MgCa2TeO6 (Fm-3m) | DFT-r2SCAN | E_form: -2.46 eV per atom
GeSc2Se2Te2 (I-4m2), -2.4% biaxial strain in the (001) plane | DFT-PBE | calculated band gap Eg: 0.25 eV
Gd6Hf3W4Fe (P63/mmc) | PBE+U | cell volume per atom: 22.7 Å^3/atom
YTiO3 (R-3c) | DFT-PBEsol | average DOS within approximately ±0.2 eV of the Fermi level: 0.413 states/eV per atom | spin polarization near the Fermi level: 67.44 % | largest local magnetic moment (spin contribution): 0.733 μB [experimental value: YTiO3 (Pnma): ordered moment = 0.753 μB (for Ti, the component along the 7.6 Å axis, at 2 K, by neutron diffraction, on a powder)]
Ti2CSi (R-3m), +1.5% equibiaxial strain in (10-10) | DFT-PBEsol | cell volume per atom: 13.0 Å^3/atom
orthorhombic PtSi, +1.5% strain applied along the [100] axis | DFT-r2SCAN | calculated band gap Eg: 0.00 eV [experimental value: unstrained PtSi (B31, Pnma): band gap = 0 eV (a metal, no gap)]
BaPb3Al2Ta2O12 (I4mm) | PW91 (remark: doubtful: it includes the strain energy of another functional's geometry) | E_form: -2.51 eV per atom
HfSSe, 2D sheet | SevenNet-0 (machine-learned potential) (remark: without LO-TO splitting) | top zone-centre optical mode: 299 1/cm
PdNi3GeSi (Pmma), at 6 GPa | revPBE | average DOS within approximately ±0.4 eV of the Fermi level: 0.565 states/eV per atom
3C-SiC (F-43m) | PET-OMat-S (machine-learned potential) | total-energy difference E − E_R3m: -4.64 meV/atom
NaLi2Bi3S6 (C2/m), +3% equibiaxial strain in (010) | DFT-PBE | min. optical phonon freq. at Γ (imag. as negative): -103.3 1/cm | ⟨ε∞⟩: 8.827 | static refractive index n(0) averaged over directions: 2.971
MnZnSe2 (P3m1) | PET-OMat-S (machine-learned potential) | E_form: -0.55 eV per atom
Cd2Zn3SeTe4 (R3m), at 0.5 GPa | Stillinger-Weber (force field) | cell volume per atom: 29.0 Å^3/atom
CsCl-type ScAg | DFT-PBEsol | bulk modulus B0: 91 GPa
MgPr4Ni (F-43m) | DFT-PBE (remark: 4f levels left out) | calculated band gap on the k-point mesh, which may exceed the true gap (0 if below 0.1 eV): 0.00 eV
Mn3PtTe4 (C2/m), ferromagnetic | DFT-PBEsol | average DOS within approximately ±0.4 eV of the Fermi level: 0.768 states/eV per atom | spin polarization near the Fermi level: -26.80 % | largest local magnetic moment (spin contribution): 3.492 μB
Ag3Sb (Pm-3m) | optB88-vdW | bulk modulus B0: 85 GPa
InGa3TeSe3 (P3m1) | DFT (LDA) | calculated Eg^dir: 0.177 eV
ScN (P63/mmc), at 10 GPa | PET-OMAD-S (machine-learned potential) (remark: without LO-TO splitting) | top zone-centre optical mode: 560 1/cm [experimental value: ScN (Fm-3m): highest zone-centre phonon = 340.7 cm⁻¹ (film, spectroscopic ellipsometry)]
Pb2HfTiO6 (P4mm) | GW (G0W0 from PBE) | calculated band gap Eg: 3.59 eV
CaMnBi2 (P4/nmm), -2% biaxial strain in the (110) plane | DFT-PBEsol | calculated band gap Eg: 0.00 eV [experimental value: unstrained CaMnBi2 (P4/nmm): band gap = 0 eV (a metal, no gap)]
LaYTa2O8 (C2), -2.4% biaxial strain in the (100) plane | DFT-PBEsol | lattice constant a: 7.030 Å | b: 10.86 Å | cell length c: 4.965 Å | density ρ: 7.987 g/cm3 | average nearest-neighbor distance ⟨dNN⟩: 1.974 Å | d_min(Ta–first shell): 1.865 Å
GdYV2O8 (I-4m2) | PBE+U | cell volume per atom: 14.0 Å^3/atom
Na3OI (Pm-3m), +2.4% biaxial strain in the (001) plane, other dimensions held | RPBE | energy relative to the unstrained structure: 4.431 meV/atom | direction-averaged in-plane stress σip (positive for tension): 1.260 GPa